DFT results

Crystal, Space group, System, Theory, Average volume per atom [A^3/atom], expt.
Ir3Nb, Pm-3m, -, PET-OMAD-S (machine-learned potential), 14.6, volume 14.72 Å³/atom (diffraction)
AuIn2, Fm-3m, -2% uniaxial strain along [110], PBEsol, 23.1, unstrained AuIn2 (Fm-3m): volume 22.91 Å³/atom (diffraction)